Computed values

SevenNet-0 (machine-learned potential) predicts that SrFeGe (P4/nmm) (remark: not the ground state; without LO-TO splitting) has an ω_max(Γ) of 265 1/cm.

r²SCAN+D3(BJ)-ATM predicts that wurtzite MgTe (P6_3mc) (+4.5% shear strain between [11-20] and [1-100]) (remark: without LO-TO splitting) has an ω_max(Γ) of 270 1/cm.

SevenNet-0 (machine-learned potential) predicts that ScNi4Au (F-43m) (remark: without LO-TO splitting) has an ω_max(Γ) of 322 1/cm.

r2SCAN meta-GGA gives bixbyite In2O3 (Ia-3) (+1.5% biaxial strain in the (111) plane) (remark: without LO-TO splitting) an ω_max(Γ) of 618 1/cm. Experiment gives In2O3 (Ia-3) a highest zone-centre phonon of 636 cm⁻¹ (at 10 K, by Raman spectroscopy, on a single crystal).

DFT (PBEsol) gives Zr2Co2NiPd (C2/m) (remark: without LO-TO splitting) an ω_max(Γ) of 328 1/cm.

MACE-MPA-0 (machine-learned potential) predicts that D03 Fe3Ge (+1.2% uniaxial strain along [111]) (remark: without LO-TO splitting) has an ω_max(Γ) of 245 1/cm.

r2SCAN meta-GGA gives hexagonal Mn3Sn (remark: without LO-TO splitting) an ω_max(Γ) of 229 1/cm.

r2SCAN meta-GGA gives InGaAsSb (R3m) (remark: without LO-TO splitting) an ω_max(Γ) of 247 1/cm.

DFT (PBEsol) predicts that WRh5 (P-62m) (remark: without LO-TO splitting) has an ω_max(Γ) of 253 1/cm.

SevenNet-l3i5 (machine-learned potential) predicts that Cs2ScInI4Br2 (P-1) (remark: without LO-TO splitting) has an ω_max(Γ) of 194 1/cm.

DFT-LDA predicts that CaZn2As2 (P-3m1) (remark: without LO-TO splitting) has an ω_max(Γ) of 220 1/cm.

DFT (PBEsol) gives ordered RhCd0.5Hg1.5 (Cmmm) (+3% uniaxial strain along [010]) (remark: without LO-TO splitting) an ω_max(Γ) of 167 1/cm.

DFT (PBEsol) predicts that TiCoCu (Cmcm) (remark: without LO-TO splitting) has an ω_max(Γ) of 308 1/cm.

r2SCAN meta-GGA predicts that CaLi4P2 (R-3m) (remark: without LO-TO splitting) has an ω_max(Γ) of 478 1/cm.

DFT (PBEsol) predicts that ZnCd2HgS4 (P-42m) (remark: without LO-TO splitting) has an ω_max(Γ) of 296 1/cm.

CHGNet 0.3.0 (machine-learned potential) predicts that In4NP2As (R3m) (at 6 GPa) (remark: doubtful: it relaxed to a cell whose proportions differ from the given one's by over 8%; without LO-TO splitting) has an ω_max(Γ) of 359 1/cm.